{"compound": "FLiBe", "space_group": "R-3", "experimental value": "a = 13.19, c = 8.87 Å (H1_3 type)", "method": "HSEsol", "lattice constant a [Å]": 13.211, "lattice constant c [Å]": 8.828}
{"compound": "lanthanum oxysulfate", "space_group": "C2/c", "experimental value": "a = 14.362, b = 4.288, c = 8.391 Å (single crystal, single-crystal diffraction, on the paper's own axes)", "method": "vdW-DF-cx", "lattice constant a [Å]": 14.322, "lattice constant b [Å]": 4.266, "lattice constant c [Å]": 8.342, "cell angle β [degrees]": 107.05}
{"compound": "Ti3O5(OH)2", "space_group": "C2/m", "method": "RPBE", "lattice constant a [Å]": 17.075, "lattice constant b [Å]": 3.786, "lattice constant c [Å]": 9.694, "cell angle β [degrees]": 99.31}
{"compound": "CsCuS6", "space_group": "P-1", "method": "r2SCAN meta-GGA", "lattice constant a [Å]": 7.285, "lattice constant b [Å]": 10.847, "lattice constant c [Å]": 11.254, "cell angle α [degrees]": 74.42, "cell angle β [degrees]": 84.89, "cell angle γ [degrees]": 77.94}
{"compound": "CeIn3", "space_group": "Pm-3m", "experimental value": "a = 4.689 Å", "method": "BLYP", "lattice constant a [Å]": 4.851}
{"compound": "Bi2Ga4O9", "space_group": "Pbam", "experimental value": "a = 7.733, b = 8.173, c = 5.823 Å (293 K, diffraction, on the paper's own axes)", "method": "r2SCAN0", "lattice constant a [Å]": 7.935, "lattice constant b [Å]": 8.241, "lattice constant c [Å]": 5.861}
{"compound": "rhombohedral CsGeBr3", "space_group": "R3m", "experimental value": "a = 7.905, c = 9.976 Å (powder X-ray diffraction)", "method": "RPBE", "remark": "it relaxed far from the starting structure", "lattice constant a [Å]": 8.248, "lattice constant c [Å]": 12.786}
{"compound": "hcp ruthenium", "space_group": "P6_3/mmc", "experimental value": "a = 2.71, c = 4.28 Å (hexagonal)", "method": "DFT (PBEsol)", "lattice constant a [Å]": 2.691, "lattice constant c [Å]": 4.248}